{"formula": "ordered Sn0.125Ge0.125Si0.75", "sg": "P-42m", "case": "at 3 GPa", "xc": "PBE0", "calculated band gap [eV]": 1.36}
{"formula": "PdCoSi2", "sg": "P2_1", "case": "+3% biaxial strain in the (100) plane, other dimensions held", "xc": "DFT-PBEsol", "mean distance to the nearest neighbour [Å]": 2.406, "shortest distance from Si to its first shell of neighbours [Å]": 2.375, "longest distance from Si to its first shell of neighbours [Å]": 3.065}
{"formula": "AlRh", "sg": "P3m1", "xc": "DFT-PBEsol", "formation energy [eV/atom]": -0.37, "measured": "AlRh (Pm-3m): formation enthalpy = -212.7 kJ/mol, or -1.102 eV/atom (powder, direct synthesis calorimetry)"}
{"formula": "CoMnB2", "sg": "P2_1/m", "xc": "MACE-MPA-0 (machine-learned potential)", "remark": "not the ground state; without LO-TO splitting", "highest zone-center phonon [cm-1]": 702}
{"formula": "InGaS2", "sg": "P-3m1", "case": "+1.5% biaxial strain in the (0001) plane", "xc": "PBE+D3(BJ)", "strain normal to the (0001) plane [%]": -0.886}
{"formula": "Al2InBN4", "sg": "Cm", "xc": "DFT-PBEsol", "formation energy [eV/atom]": -0.74}
{"formula": "MgI2", "case": "two-dimensional crystal", "xc": "rSCAN", "calculated smallest direct gap [eV]": 4.693}
{"formula": "Ca2F3Cl", "sg": "R3m", "xc": "SevenNet-0 (machine-learned potential)", "volume [Å³/atom]": 17.3}
{"formula": "Heusler SnHfRu2", "sg": "Fm-3m", "xc": "DFT-PBEsol", "density [g/cm³]": 12.86, "mean distance to the nearest neighbour [Å]": 2.756, "lattice constant a [Å]": 6.366, "mean distance from the Hf site to its 8 nearest neighbours [Å]": 2.756}
{"formula": "WMoTe4", "sg": "P21/m", "xc": "r2SCAN+D3(BJ)", "shortest distance from Mo to its first shell of neighbours [Å]": 2.696, "longest distance from Mo to its first shell of neighbours [Å]": 2.871}
{"formula": "K4PCl", "sg": "R-3m", "xc": "rev-vdW-DF2", "remark": "doubtful", "density of states within about 0.2 eV of the Fermi level [states/eV per atom]": 0.138}
{"formula": "Sn5MgO6", "sg": "P4mm", "case": "at 4 GPa", "xc": "r2SCAN+D3(BJ)", "change in volume [%]": -9.474}
{"formula": "HfSe2", "case": "two-dimensional crystal, on the lattice of NbSe2", "xc": "DFT-PBEsol", "mean distance to the nearest neighbour [Å]": 2.608, "height between the outermost atoms [Å]": 3.410, "mean distance from the Hf site to its 6 nearest neighbours [Å]": 2.608}
{"formula": "LaRbO2", "sg": "R-3m", "xc": "DFT-PBE", "calculated smallest direct gap [eV]": 3.367}
{"formula": "AuCu2Ag", "sg": "P3m1", "xc": "PW91", "density of states within about 0.2 eV of the Fermi level [states/eV per atom]": 0.288, "mean Fermi velocity [10⁵ m/s]": 11.26}
{"formula": "SnGeBiSb3Te8", "sg": "Pm", "xc": "DFT-PBEsol", "calculated band gap [eV]": 0.00}